- Au2IrMn2 [I4/mmm]: DFT-r2SCAN calculated band gap 0.0 eV
- LiC2O4BF4 [Cm]: DFT-r2SCAN density 1.99 g/cm³, cohesive energy 5.41 eV/atom
- AlNi2KO6 [Cmcm]: r2SCAN+rVV10 bulk modulus 78 GPa
- TaCsSe6 [C2]: r2SCAN+rVV10 volume 31 Å³ per atom
- LaCBr [C2/m]: DFT-r2SCAN net moment 0.0 μB per atom
- CaEu3PdN2 [R3m]: DFT-r2SCAN (remark: the magnetic order is undecided) largest atomic moment 6.57 μB, magnetisation 0.00 T, size of the spin polarisation at Fermi level 0.0 %, lead of parallel spins over the best other order -1 meV per magnetic atom
- MnCd2MgTe4 [Pmn21]: r2SCAN+rVV10 density 5.05 g/cm³, energy above competing phases 11 meV/atom, cohesive energy 2.89 eV/atom
- Pt3Ta [Pmmn]: DFT-PBE bulk modulus 261 GPa
- half-Heusler SnPtTh: DFT-PBEsol net moment 0.0 μB per atom
- Cs2S2 [P-62m]: r2SCAN+rVV10 net moment 0.0 μB per atom
- Zn3CuBaP3 [Cmc21]: DFT-PBE density 5.32 g/cm³, energy above competing phases 18 meV/atom, cohesive energy 2.89 eV/atom, states at Fermi level 0.01 per eV per atom
- FeNaO2 [Fd-3m]: r2SCAN+U volume 10 Å³ per atom [measured: FeNaO2 (Pna21): volume = 13.60 Å³/atom (diffraction)]